- cubic dicalcium germanide: GGA-PBEsol Poisson's ratio (Hill average) 0.229, longitudinal speed of sound in a polycrystal 5.004 km/s, transverse speed of sound in a polycrystal 2.968 km/s, elastic Debye temperature 314.8 K
- B1 potassium bromide: GGA-PBE Poisson's ratio (Hill average) 0.265, longitudinal speed of sound in a polycrystal 2.995 km/s, transverse speed of sound in a polycrystal 1.694 km/s, elastic Debye temperature 167.3 K; vs experiment: Poisson's ratio 0.282 (isotropic average of measured elastic constants), longitudinal speed of sound 3.08 km/s (298 K), transverse speed of sound 1.696 km/s (rock salt, single crystal, 300 K, Hill average of single-crystal constants, ultrasonic pulse), Debye temperature 174 K (near absolute zero)
- cubic magnesium silicide [#225]: GGA-PBEsol Poisson's ratio (Hill average) 0.187, longitudinal speed of sound in a polycrystal 7.595 km/s, transverse speed of sound in a polycrystal 4.711 km/s, elastic Debye temperature 559.9 K; vs experiment: Poisson's ratio 0.18, Debye temperature 570 K (from elastic constants, resonant ultrasound)
- B3 beryllium selenide, under an applied pressure of 12 GPa: LDA Poisson's ratio (Hill average) 0.286, longitudinal speed of sound in a polycrystal 6.546 km/s, transverse speed of sound in a polycrystal 3.581 km/s, elastic Debye temperature 485.1 K